According to DFT (PBEsol), Sr3InO (strontium indium oxide) (Pm-3m) has a ν (Hill average) of 0.314.
At the DFT (PBEsol) level, MnCd3Te4 (P-43m) (remark: not the ground state) shows a ν (Hill average) of 0.357, a speed of sound (longitudinal, polycrystalline) of 3.242 km/s, a v_t (polycrystal) of 1.528 km/s and a θ_D from elastic constants of 159.6 K.
According to hybrid DFT (HSE06), intermetallic Co4MnFe3 (Im-3m) has a ν (Hill average) of 0.193, a speed of sound (longitudinal, polycrystalline) of 6.334 km/s, a v_t (polycrystal) of 3.908 km/s and a θ_D from elastic constants of 563.2 K.
According to DFT (PBEsol), intermetallic La2YSc (Pmmm) (remark: doubtful: it relaxed to a cell whose proportions differ from the given one's by over 8%) has a ν (Hill average) of 0.249, a speed of sound (longitudinal, polycrystalline) of 3.454 km/s, a v_t (polycrystal) of 1.996 km/s and a θ_D from elastic constants of 210.8 K.
According to DFT (PBEsol), Cs3NaS (cesium sodium sulfide) (Pm-3m) has a ν (Hill average) of 0.273, a speed of sound (longitudinal, polycrystalline) of 2.398 km/s, a v_t (polycrystal) of 1.339 km/s and a θ_D from elastic constants of 112.5 K.
According to DFT (PBEsol), LaPtC2 (lanthanum platinum carbide) (Amm2) has a ν (Hill average) of 0.279, a speed of sound (longitudinal, polycrystalline) of 5.089 km/s, a v_t (polycrystal) of 2.816 km/s and a θ_D from elastic constants of 377.5 K.
At the DFT (PBEsol) level, NaAg3ZrSe4 (sodium silver zirconium selenide) (P-43m) (remark: doubtful: two programs disagree under PBEsol) shows a ν (Hill average) of 0.365, a v_t (polycrystal) of 1.440 km/s and a θ_D from elastic constants of 161.3 K.
At the optB88-vdW level, LiAuTe (F-43m) shows a ν (Hill average) of 0.353, a speed of sound (longitudinal, polycrystalline) of 3.041 km/s, a v_t (polycrystal) of 1.449 km/s and a θ_D from elastic constants of 168.6 K.
At the DFT (PBEsol) level, AlNbO4 (aluminum niobium oxide) (F-43m) shows a ν (Hill average) of 0.401, a speed of sound (longitudinal, polycrystalline) of 7.585 km/s, a v_t (polycrystal) of 3.090 km/s and a θ_D from elastic constants of 362.7 K.
According to HISS, Ra2ZnTeO6 (Fm-3m) has a ν (Hill average) of 0.360.
At the DFT (PBEsol) level, rock-salt BaSe (Fm-3m) shows a ν (Hill average) of 0.262, a speed of sound (longitudinal, polycrystalline) of 3.720 km/s, a v_t (polycrystal) of 2.111 km/s and a θ_D from elastic constants of 213.4 K.
At the DFT (PBEsol) level, Heusler alloy TiRu2Ge shows a ν (Hill average) of 0.285, a speed of sound (longitudinal, polycrystalline) of 6.547 km/s, a v_t (polycrystal) of 3.592 km/s and a θ_D from elastic constants of 499.6 K. Experiment gives it a Debye temperature of 487 K (polycrystal, calorimetric, low-temperature heat capacity).
At the DFT (r2SCAN) level, rock salt YSb (Fm-3m) shows a ν (Hill average) of 0.238, a speed of sound (longitudinal, polycrystalline) of 4.506 km/s, a v_t (polycrystal) of 2.641 km/s and a θ_D from elastic constants of 280.8 K.
According to vdW-DF-cx, intermetallic ScHfAl4 (F-43m) has a ν (Hill average) of 0.175, a speed of sound (longitudinal, polycrystalline) of 6.561 km/s, a v_t (polycrystal) of 4.119 km/s and a θ_D from elastic constants of 521.0 K.
According to DFT (PBEsol), Cr7Ge (Pm-3) has a ν (Hill average) of 0.305, a speed of sound (longitudinal, polycrystalline) of 7.276 km/s, a v_t (polycrystal) of 3.857 km/s and a θ_D from elastic constants of 568.6 K.
At the DFT (PBEsol) level, KRhO2 (potassium rhodium oxide) (Fd-3m) shows a ν (Hill average) of 0.257, a speed of sound (longitudinal, polycrystalline) of 6.596 km/s, a v_t (polycrystal) of 3.772 km/s and a θ_D from elastic constants of 543.0 K.
According to DFT (PBEsol), NaIrF6 (R-3) (remark: doubtful: two programs disagree under PBEsol) has a ν (Hill average) of 0.071, a speed of sound (longitudinal, polycrystalline) of 1.676 km/s and a θ_D from elastic constants of 145.8 K.
At the DFT (PBEsol) level, K2SF6 (Fm-3m) shows a ν (Hill average) of 0.294, a speed of sound (longitudinal, polycrystalline) of 3.466 km/s, a v_t (polycrystal) of 1.873 km/s and a θ_D from elastic constants of 250.3 K.
At the DFT (PBEsol) level, B2 CsI (under 2 GPa) shows a ν (Hill average) of 0.268, a speed of sound (longitudinal, polycrystalline) of 2.719 km/s, a v_t (polycrystal) of 1.532 km/s and a θ_D from elastic constants of 147.5 K. In the lab, CsI (CsCl structure, Pm-3m) at ambient pressure shows a Poisson's ratio of 0.268 (polycrystal, 298 K, Voigt-Reuss-Hill average of single-crystal constants, from single-crystal elastic constants) and a longitudinal speed of sound of 2.212 km/s (polycrystal, derived from elastic constants and density, VRH average). In the lab, CsI (CsCl type, Pm-3m) at ambient pressure shows a transverse speed of sound of 1.276 km/s (286 K, Hill average of single-crystal elastic constants, ultrasonic pulse). In the lab, CsI (Pm-3m) at ambient pressure shows a Debye temperature of 124 K (single crystal).
According to PET-OMAD-S (machine-learned potential), NaCl-type LaP has a ν (Hill average) of 0.366, a speed of sound (longitudinal, polycrystalline) of 4.153 km/s, a v_t (polycrystal) of 1.907 km/s and a θ_D from elastic constants of 213.4 K.
At the DFT (PBEsol) level, intermetallic TaNb6Zn (Pm-3) shows a ν (Hill average) of 0.356, a speed of sound (longitudinal, polycrystalline) of 5.150 km/s, a v_t (polycrystal) of 2.437 km/s and a θ_D from elastic constants of 315.6 K.
According to DFT (r2SCAN), Gd4O4SeS (C2/m) has a ν (Hill average) of 0.269, a speed of sound (longitudinal, polycrystalline) of 5.167 km/s, a v_t (polycrystal) of 2.903 km/s and a θ_D from elastic constants of 369.6 K.
At the hybrid DFT (HSE06) level, IrGe (P213) shows a ν (Hill average) of 0.377, a speed of sound (longitudinal, polycrystalline) of 4.595 km/s, a v_t (polycrystal) of 2.039 km/s and a θ_D from elastic constants of 282.0 K. Experimentally, IrGe (orthorhombic MnP-type, Pnma) has a Debye temperature of 158 K (ceramic, calorimetric, low-temperature specific heat fit below 6 K).
According to DFT (PBEsol), Ir7Ga (Fm-3m) has a ν (Hill average) of 0.268, a speed of sound (longitudinal, polycrystalline) of 5.381 km/s, a v_t (polycrystal) of 3.031 km/s and a θ_D from elastic constants of 416.2 K.